- AlInSb2 [Pmm2]: PBEsol polycrystalline shear wave velocity 2.209 km/s, Debye temperature from elastic wave velocities 231.3 K
- Ta2NbCN2 [Ama2]: LDA density of states within about 0.4 eV of the Fermi energy 0.247 states/eV per atom
- NbW6 [R-3m]: PBEsol min. optical phonon freq. at Γ (imag. as negative) 139.2 cm⁻¹, basal-plane resistivity due to electron-phonon scattering at 300 K 4.467 μΩ-cm, phonon-limited electrical resistivity ρ_c at 300 K 4.226 μΩ-cm, dimensionless electron–phonon coupling λ_el-ph 0.204, mean free path l_e of conduction electrons at 300 K 23.07 nm
- Sr3S2Te [P-3m1]: r²SCANh calculated lowest direct bandgap 2.991 eV
- Sc2ZnO4 [Fd-3m]: v2-sregTM electron effective mass m* 0.44 mₑ
- Ga2Ni4ZrLa [P-6m2]: r²SCAN electrical resistivity at 300 K 40.5 μΩ-cm
- Mn2V [I4/mmm]: PET-OMat-S (machine-learned potential) min. optical phonon freq. at Γ (imag. as negative) 168.3 cm⁻¹
- Ga7InSe6S2 [P3m1], uniaxial [11-20] strain of -2%: r²SCAN+D3(BJ) calculated E_gap 1.56 eV
- AlNiAs [F-43m]: RPA@r²SCAN enthalpy of formation -0.44 eV/atom
- TaSi [Cmcm]: LDA atomic volume 14.7 Å³/atom
- VTaC [R3m]: SevenNet-l3i5 (machine-learned potential) atomic volume 12.7 Å³/atom
- CrCa2O4 [I4/mmm]: PBEsol enthalpy of formation -2.65 eV/atom
- Zn2PdZr3 [P4mm]: MACE-MPA-0 (machine-learned potential) enthalpy of formation -0.35 eV/atom
- Al4As3Sb [Pmm2]: r²SCAN atomic volume 24.4 Å³/atom
- CdPb4Te2Se3 [Cm]: r²SCAN enthalpy of formation -0.58 eV/atom
- niobium monosulfide [I41md]: r²SCAN atomic volume 15.6 Å³/atom; vs experiment: NbS (P-6m2): volume = 15.55 Å³/atom (diffraction)
- BAl2P2As [P3m1]: r²SCAN calculated E_gap 0.88 eV
- CoNbP [P-62m]: MACE-MPA-0 (machine-learned potential) enthalpy of formation -0.88 eV/atom
- SiAs [I4mm]: HISS calculated E_gap 0.00 eV; vs experiment: SiAs (C2/m): band gap = 1.45 eV (powder, diffuse reflectance)
- Al2Ga2P3Sb [R3m], strained +2.25% in shear between [0001] and [1-100]: HSE06 calculated lowest direct bandgap 0.860 eV, E_strain 1.465 meV/atom, shearing stress (τ) 0.933 GPa
- CuRu4Nb3 [I4/mmm], -2.4% isotropic strain within the (001) plane: PBEsol (remark: without LO-TO splitting) maximum zone-center phonon frequency (no LO-TO splitting) 272 cm⁻¹
- ScTi2RuN [I4/mcm]: PBEsol atomic volume 13.9 Å³/atom
- SrAgSn [Imm2]: r²SCAN enthalpy of formation -0.58 eV/atom
- CaBa2Te3 [P-3m1]: PBEsol directionally averaged hole effective mass (harmonic mean) 0.364 mₑ, Hill shear modulus 19.30 GPa, Hill-averaged Young's modulus 48.81 GPa, stiffness matrix element C11 57.74 GPa, stiffness matrix element C12 18.98 GPa
- hcp cobalt [P63/mmc], strained +1.5% in shear between [1-100] and [0001]: HSE06 (remark: doubtful: it relaxed to a cell whose proportions differ from the given one's by over 8%) calculated E_gap 0.00 eV; vs experiment: unstrained Co (P63/mmc): band gap = 0 eV (a metal, no gap)
- Ru2Mg2P [P4/mbm]: TM atomic volume 15.5 Å³/atom
- ZnPd2Sc [P4/mmm]: PBEsol compression modulus 141 GPa
- ScZr4Tl [Cmmm]: N12 density of states within about 0.2 eV of the Fermi energy 1.175 states/eV per atom
- SnGe3Si6 [R3m], +2.4% (0001) biaxial strain, out-of-plane dimension fixed: r²SCAN+SOC E_strain 15.52 meV/atom, mean in-plane stress (negative in compression) 4.410 GPa
- Ga3Ni2Co [P4/mmm], at 4 GPa: r²SCAN+rVV10 calculated E_gap 0.00 eV
- Ga3BP4 [P-4m2], +2.25% (001) biaxial strain, out-of-plane dimension fixed: r²SCAN (remark: without LO-TO splitting) maximum zone-center phonon frequency (no LO-TO splitting) 622 cm⁻¹
- AlBP2 [R3m], uniaxial [0001] strain of +2%: r²SCANh atomic volume 16.1 Å³/atom